Calculated properties

formula & space group & observed & functional & orientation-averaged shear modulus G [GPa] & orientation-averaged Young's modulus [GPa] & Poisson's ratio of a randomly oriented polycrystal & elastic stiffness coefficient c11 [GPa] & elastic stiffness coefficient c12 [GPa] & elastic stiffness coefficient c13 [GPa] \\
\hline
hcp Cd & P63/mmc & shear modulus = 24.8 GPa (single crystal, maximum over crystal directions), Young's modulus = 55.2 GPa (hexagonal), Poisson's ratio = 0.3 (isotropic), C11 = 115.8 GPa (hcp, single crystal), C12 = 39.8 GPa (hcp, single crystal), C13 = 40.53 GPa (hcp, single crystal, 300 K, adiabatic) & optB86b-vdW & 18.1 & 48.6 & 0.341 & 99.6 & 51.4 & 35.7 \\
CsCl-type thallium monochloride & - & shear modulus = 9.43 GPa (CsCl type, 298 K, Hill average from single-crystal constants, ultrasonic pulse), Young's modulus = 25 GPa, Poisson's ratio = 0.33, C11 = 40.3 GPa (single crystal), C12 = 15.3 GPa (single crystal) & SCAN & 11.0 & 29.3 & 0.330 & 46.2 & 20.0 & 20.0 \\
rocksalt lead monoselenide & - & shear modulus = 25.3 GPa (300 K, from measured sound speeds, ultrasonic pulse-echo), Young's modulus = 64.8 GPa, Poisson's ratio = 0.27 (polycrystal, PECS sintered), C11 = 117.8 GPa (cubic, single crystal, 298 K), C12 = 19 GPa (cubic) & HSE06+D3 & 33.3 & 83.7 & 0.258 & 154 & 9.3 & 9.3 \\
β-Ga2O3 & C2/m & shear modulus = 88 GPa (β, single crystal), Young's modulus = 261 GPa (β, single crystal, nanomechanical resonators), Poisson's ratio = 0.295 (β, Voigt average from measured single-crystal stiffnesses) & HSE06+D3 & 81.6 & 214 & 0.310 & 249 & 128 & 144 \\
C15 HfV₂ & - & Poisson's ratio = 0.37 (300 K, ultrasonic), C11 = 128 GPa (Laves C15, 200 K), C12 = 102 GPa (Laves C15, 200 K) & AM05 & 2.53 & 7.54 & 0.492 & 160 & 152 & 152 \\
K2Mg(CO3)2 & R-3m & - & vdW-DF-cx & 25.4 & 66.4 & 0.309 & 167 & 50.7 & 26.4 \\
orthorhombic cadmium monoantimonide & Pbca & - & DFT (PBE) & 17.7 & 46.1 & 0.304 & 57.2 & 30.2 & 25.1 \\
half-Heusler ErPdSb & - & Young's modulus = 123 GPa (half-Heusler, polycrystal, PEM) & HSE06+D3 & 58.0 & 149 & 0.281 & 182 & 78.6 & 78.6 \\
Cr & Im-3m & shear modulus = 115.4 GPa, Young's modulus = 280 GPa (293 K), Poisson's ratio = 0.21 (isotropic), C11 = 350 GPa (bcc), C12 = 67.8 GPa (single crystal, 300 K) & vdW-DF2 & 111 & 272 & 0.225 & 382 & 56.3 & 56.3 \\
Ti2GaN & P63/mmc & - & BLYP & 95.0 & 233 & 0.226 & 263 & 72.0 & 88.0 \\
matlockite-type strontium chloride fluoride & P4/nmm & C11 = 93.8 GPa (ultrasonic and Brillouin scattering), C12 = 29.6 GPa (ultrasonic and Brillouin scattering) & revPBE+D3 & 24.9 & 63.9 & 0.281 & 82.0 & 26.1 & 36.9 \\
α-beryllium dihydride & Ibam & - & rev-vdW-DF2 & 26.2 & 58.7 & 0.119 & 48.9 & 1.2 & 2.0 \\
zincblende aluminium arsenide & F-43m & shear modulus = 42.4 GPa, Young's modulus = 116 GPa, Poisson's ratio = 0.3 (zincblende), C11 = 120.2 GPa, C12 = 57.2 GPa (zinc blende, 300 K) & DFT (PBE) & 40.0 & 100 & 0.252 & 104 & 48.9 & 48.9 \\
cubic potassium cadmium cyanide & Fd-3m & - & PBE0 & 3.60 & 10.0 & 0.392 & 21.3 & 12.5 & 12.5 \\
B3 aluminium antimonide & - & shear modulus = 31.9 GPa, Young's modulus = 83 GPa (polycrystal, 298 K), Poisson's ratio = 0.26 (polycrystal, 298 K), C11 = 89.39 GPa (sphalerite, 300 K, ultrasonic wave propagation), C12 = 44.3 GPa (300 K) & HSE06+D3 & 33.7 & 85.5 & 0.270 & 92.5 & 46.6 & 46.6 \\
CuH & P63mc & - & RPBE & 31.8 & 86.1 & 0.354 & 140 & 77.2 & 77.1 \\